Formula & Symmetry & System & Theory & Remark & Largest spin moment on one atom [μB] & measured \\
\hline
CrVO4-type PVO4 & Cmcm & - & revTPSS & not the ground state & 1.841 & ordered moment = 0.8 μB (for V, at 2 K, by neutron diffraction, on a powder) \\
MnSnCl6 & R3 & - & DFT (PBE) & - & 4.351 & - \\
CrOCl & - & sheet & DFT (PBEsol) & - & 2.709 & - \\
NiPS$_{3}$ & C2/m, #12 & - & DFT (LDA) & - & 0.953 & ordered moment = 1.05 μB (monoclinic layered honeycomb, for Ni, quoted from earlier experiment) \\
Mg$_{12}$Zn$_{4}$Te$_{15}$I & R3m, #160 & - & revTPSS & doubtful & 0.001 & - \\
MnBiSbTe$_{4}$ & R3m, #160 & free-standing 2D crystal, 1 layer & DFT (PBE) & - & 4.255 & - \\
perovskite GdScO$_{3}$ & - & - & RPBE+U & - & 6.836 & - \\
CdMnBr$_{3}$Cl & - & free-standing 2D crystal & DFT (PBE) & - & 4.318 & - \\